SevenNet-0 (machine-learned potential) run on SrNbAsS6 (space group P312) finished: E_form = -0.76 eV per atom
SevenNet-l3i5+D3(BJ) (machine-learned potential) run on ordered In0.5Ga0.5S (space group R3m) finished: E_form = -0.63 eV per atom
PBE run on Hf3TaSi8 (space group C222) finished: E_form = -0.50 eV per atom
PET-OMat-S+D3(BJ) (machine-learned potential) run on ZnSe (space group P6_3/mmc) finished: E_form = -0.40 eV per atom; vs lab value: ZnSe (F-43m): formation enthalpy -160 kJ/mol (298 K, thermochemical tables)